A two-dimensional (2D) nanosheet of S₂Se₂SnZr (-1.5% biaxial strain in its plane) was studied in PBE, where its ΔE vs. the undeformed cell equals 4.509 meV atom⁻¹ and its mean normal membrane stress (tension positive) equals -1.167 N/m.

Within rev-vdW-DF2, lead(II) sulfide (PbS) (P6₃/mmc) (started as wurtzite) is found to have an atomic volume of 32.3 A^3/atom. Experimentally, PbS (Fm-3m) has a volume of 25.86 Å³/atom (120 K, diffraction).